Computed values

Ta2VC3 (space group Immm); PBE; unit-cell edge length a 3.104 Å; cell parameter along the b axis 4.394 Å; c-axis length 9.299 Å; volumetric mass density 11.75 g cm⁻³; average nearest-neighbor distance ⟨d_NN⟩ 2.174 Å; minimum interatomic distance 2.166 Å
C (space group Fd-3m), (110) slab, d_slab = 5.0 Å, hydrogen termination; GLLB-SC; calculated VBM–CBM gap 5.44 eV; vs measured: C (diamond, Fd-3m): band gap 5.47 eV (undoped)
CoFe (space group Pm-3m), (110) slab, d_slab = 11.9 Å; PBE (remark: doubtful: it includes the strain energy of another functional's geometry); surface energy γ 2.27 J/m^2
FeRhSi (space group P-62m); rev-vdW-DF2; N(E) within ~0.4 eV of E_F 0.821 states/eV per atom; degree of spin polarisation around E_F -52.57 %; largest local magnetic moment (spin contribution) 2.494 μB
L12 Pd3Au (space group Pm-3m); rev-vdW-DF2; average volume per atom 15.6 Å³ per atom
NiFe (space group P-6m2), (11-20) slab, d_slab = 8.6 Å; PBEsol; N(E) within ~0.2 eV of E_F 1.044 states/eV per atom; degree of spin polarisation around E_F -56.00 %; largest local magnetic moment (spin contribution) 2.944 μB
rhombohedral LaOF, (11-20) slab, d_slab = 8.0 Å; PBE; EA 1.12 eV
Al2O3 (space group Pbcn), (010) slab, d_slab = 9.6 Å; PBEsol; surface energy γ 2.22 J/m^2; vs measured: Al2O3 (phase not stated): mean surface energy 0.905 J/m² (face)
ordered GaP0.5As0.5 (space group R3m); HSE06@PBE; calculated maximum gap around the Fermi energy 1.847 eV; calculated ε(lowest unoccupied) − ε(highest occupied) 1.847 eV; vs measured: GaP0.5As0.5 (alloy, F-43m): band gap 2.0 eV (300 K)
MgAgN (space group Pnma), (010) slab, d_slab = 3.6 Å; vdW-DF-C09 (remark: doubtful); N(E) within ~0.2 eV of E_F 0.238 states/eV per atom
ordered Na0.5Li0.5Ta0.5Nb0.5O3 (space group R3), substitutional cobalt on the lithium site, 1 out of 4; PBE; unit-cell edge length a 5.383 Å; c-axis length 13.97 Å; ⟨d_NN⟩ (dopant site, 6-fold coordination) 2.214 Å; per-atom volume change ΔV/V_0 -0.034 %
SnBi (space group Cmce), (001) slab, d_slab = 13.0 Å; r2SCAN; calculated VBM–CBM gap 0.00 eV
2H-VS2 (space group P63/mmc), sheet, 3 layers; LDA; N(E) within ~0.2 eV of E_F 0.639 states/eV per atom; degree of spin polarisation around E_F -17.77 %; largest local magnetic moment (spin contribution) 0.780 μB
fcc Ag, (001) slab, d_slab = 6.2 Å; revPBE; electron work function 4.11 eV; vs measured: work function 4.64 eV (fcc, single crystal, (001) face)
ordered CrI2.5Cl0.5, sheet; MACE-MPA-0 (machine-learned potential) (remark: doubtful: the cell and its end members may not have kept one structure); mixing energy relative to isostructural CrCl3 and CrI3 sheets 12.66 meV atom⁻¹
Ta2Nb2C3 (space group R3m), substitutional hafnium on the tantalum site (3-fold site), 1 out of 8; PBE (remark: doubtful: it includes the strain energy of another functional's geometry); substitution energy E_sub -0.46 eV